Calculations on Ta2CSeS (P321, trigonal) with r2SCAN+rVV10 yield an average volume per atom of 17 Å³/atom. With r²SCAN, we obtain for Bi2CaO6 (P321, trigonal) a magnetic moment per atom of 0.0 μB/atom. Calculations on AlMg16Sr32P31 (Cm, monoclinic) with LAK (remark: the magnetic order is undecided) yield a maximum atomic magnetic moment μ_max of 0.35 μB and a volume magnetization μ_0M of 0.01 T. Calculations on B3AsO6 (P212121) with r²SCAN (remark: with most of the surface rearranged) yield a flatness of the minimum-surface-energy crystal shape of 1.28 and an elongation of the equilibrium crystal shape of 1.13. Calculations on NbRu2O6 (Cmmm, orthorhombic) with r²SCAN yield a ρ_calc of 6.56 g/cm³, an energy above the convex hull of competing phases of 52 meV per atom, an E_coh of 5.78 eV per atom and an electronic DOS g(E_F) of 0.32 per eV per atom. Calculations on VAg2KO4 (C2/c, monoclinic) with r2SCAN+rVV10 yield a ρ_calc of 4.97 g/cm³, an energy above the convex hull of competing phases of 36 meV per atom and an E_coh of 4.57 eV per atom. Calculations on the Ir2Sc2Sr3Ba3O12 (12-32) surface (R32, rhombohedral) with r²SCAN yield a surface energy per unit area of 1.2 J/m2. With r²SCAN, we obtain for the (10-11) surface of BaNb2O6 (P-3) a surface energy per unit area of 0.6 J/m2. With r2SCAN+rVV10, we obtain for AlNa3Te3 (Cmce, orthorhombic) a heat of formation of -0.9 eV per atom. With GGA-PBEsol, we obtain for Cu4V3 (Fmmm, orthorhombic) a ρ_calc of 8.03 g/cm³, an energy above the convex hull of competing phases of 18 meV per atom and an electronic DOS g(E_F) of 0.60 per eV per atom. With r²SCAN, we obtain for NbTlO4 (C2/c, monoclinic) (remark: with spin-orbit coupling) an energy above the convex hull of competing phases of 51 meV per atom. As measured, CrGeTe3 (R-3) has an ordered moment of 3 μB (layered van der Waals crystal, ferromagnetic, single crystal, for Cr, 10 K, magnetization) and a net moment of 0.6 μB/atom (roughly, at 2 K, by SQUID magnetometry, on a single crystal). With r2SCAN+rVV10, we obtain for CrGeTe3 (R-3, rhombohedral) a maximum atomic magnetic moment μ_max of 3.20 μB, a volume magnetization μ_0M of 0.25 T and a ferromagnetic stabilization energy relative to the lowest competing magnetic order of 2 meV per magnetic atom. Calculations on the (100) surface of Pd2SbAs2P (P2/c) with r²SCAN yield a r2SCAN E_ads(H2S, molecular) of -0.27 eV. With G0W0 from r2SCAN, we obtain for spinel CdLu2Se4 (start: r²SCAN) a smallest direct energy gap from single-shot GW with r²SCAN orbitals and eigenvalues of 2.02 eV and a difference between the direct and fundamental band gaps (G0W0 from r2SCAN) of 0.00 eV. Calculations on SnPd2Ca (P6_3/mmc, hexagonal) with r²SCAN yield a magnetic moment per atom of 0.0 μB/atom. Calculations on a neutral O vacancy in alpha-Zn2V2O7 (C2/c) (O-rich) with r²SCAN yield an energy of formation of 4.0 eV. Calculations on GaYCaGeO6 (Pm, monoclinic) with r2SCAN+rVV10 yield a ρ_calc of 5.74 g/cm³, an energy above the convex hull of competing phases of 47 meV per atom and an E_coh of 5.89 eV per atom. With r²SCAN, we obtain for zircon-type ScAsO4 (I4_1/amd, tetragonal) a ρ_calc of 4.41 g/cm³, an energy above the convex hull of competing phases of -117 meV per atom and an E_coh of 5.51 eV per atom. Calculations on the BiLaO3 (100) surface (Pnma, orthorhombic) with r²SCAN yield a surface energy per unit area of 0.3 J/m2. Calculations on the Mo2O3 (100) surface (Pbcn, orthorhombic) with r2SCAN+U yield a CO adsorption energy (ΔE_ads) at a cationic metal or metalloid center of -1.18 eV. Calculations on TlZn2IrSe4 (P-3m1) with HSE yield a magnetic moment per atom of 0.0 μB/atom. With r²SCAN, we obtain for a neutral vacant N site (Va_N) in Al2MgSiN4 (Pc, monoclinic) (N-rich chemical potentials) an energy of formation of 5.6 eV. With r²SCAN, we obtain for SnVNi2 (Cmcm, orthorhombic) a heat of formation of -0.1 eV per atom. Calculations on MoTi3C4 (P6_3/mmc, hexagonal) with r²SCAN yield a ρ_calc of 5.91 g/cm³, an energy above the convex hull of competing phases of -1 meV per atom, an E_coh of 7.08 eV per atom and an electronic DOS g(E_F) of 0.06 per eV per atom. With r²SCAN, we obtain for AlMn4B5 (Cmcm, orthorhombic) an average volume per atom of 9 Å³/atom. With r2SCAN+rVV10, we obtain for Co2Sb3As (P2_1, monoclinic) a ρ_calc of 8.28 g/cm³, an energy above the convex hull of competing phases of 33 meV per atom, an E_coh of 3.73 eV per atom and an electronic DOS g(E_F) of 0.03 per eV per atom. Calculations on SrAl2O4 (C2) with an estimate of Ce³⁺'s light (r2SCAN+U ΔSCF and a learned potential's force constants) yield an estimated Ce³⁺ Stokes shift of 0.37 eV and an estimated FWHM of each of the two Ce³⁺ emission bands at 300 K of 244 meV. With HSE, we obtain for Mg4As2Te (I-4m2, tetragonal) a theoretical minimum direct band gap of 2.08 eV. Calculations on WTa2CsTeSe3S2 (Cm, monoclinic) with r²SCAN yield a heat of formation of -1.0 eV per atom. With r²SCAN, we obtain for Pd4NaSi4 (I422, tetragonal) a ρ_calc of 5.81 g/cm³, an E_coh of 4.37 eV per atom and an electronic DOS g(E_F) of 0.34 per eV per atom. With GGA-PBEsol, we obtain for the (130) surface of SrTa4C4 (I4/m) a surface energy per unit area of 2.3 J/m2. With r²SCAN, we obtain for Ta2Be3N4 (P6_3/mmc, hexagonal) a ρ_calc of 9.62 g/cm³, an energy above the convex hull of competing phases of 116 meV per atom and an E_coh of 6.33 eV per atom.